Computed values

orthorhombic ordered TaW0.5Mo1.5 (010) (space group Amm2, No. 38), 9.2 Å film by PET-MAD-S 1.6 (machine-learned potential) → surface energy γ 2.9 J m-2
tetragonal In5P2As2Sb (100) (space group I-4m2, No. 119), 6.4 Å film by revTPSS (remark: doubtful: it includes the strain energy of another functional's geometry) → surface energy γ 0.5 J m-2
tetragonal YAg2 (space group I4/mmm, No. 139), Ta dopant on an Y site, 1 in 9 by LDA → cell parameter a 3.609 Å, c-axis lattice parameter 8.930 Å, ⟨dNN⟩ (dopant site, 10-fold coordination) 2.877 Å, relative change in volume per atom -2.020 %
MoTe2 (space group P21/m) by PBE+D3(BJ) → cell parameter a 6.335 Å, unit-cell edge length b 3.473 Å, c-axis lattice parameter 13.24 Å, mass density 8.021 g/cm³, average nearest-neighbor distance 2.729 Å, conventional unit cell angle β 93.72 °; vs observed: a = 6.327, b = 3.475 Å (1T' monoclinic, XRD, on the paper's own axes), density = 7.67 g/cm³ (β, monoclinic)
wurtzite zinc(II) selenide (11-20) (space group P63mc, No. 186), 6.1 Å film by HSE06@PBE → computed band gap 3.2 eV; vs observed: bulk ZnSe (wurtzite, P63mc): band gap = 2.8 eV (300 K, direct)
zinc-blende SiGe (space group F-43m), (110) surface, 11.9 Å film, hydrogen-capped by HSEsol → E_vac − E_VBM 4.9 eV
orthorhombic SnS (tin(II) sulfide) (space group Pnma, No. 62), (010) surface plane, 6.0 Å film by PET-OMat-S (machine-learned potential) → surface energy γ 0.4 J m-2
xenotime-type scandium arsenate by MACE-MPA-0 (machine-learned potential) → average volume per atom 12 Å3/atom